First-principles data

Formula  Symmetry  System  Functional  Atomic volume [Å³ per atom]  measured
H$_4$NF Ih  -  -1% biaxial strain in the (0001) plane  PET-OMat-S (machine-learned potential)  10.2  unstrained H4NF (P63mc): volume 10.17 Å³/atom (diffraction)
ordered CdS$_{0.5}$Se$_{0.5}$  Pm, No. 6  -  DFT (PBE)  27.8  -
RbMg$_2$AsSe  I$\bar{4}$m2, No. 119  -  DFT (PBE)  32.9  -
Re4Ag  I4/mmm  -  DFT (PBEsol)  15.0  -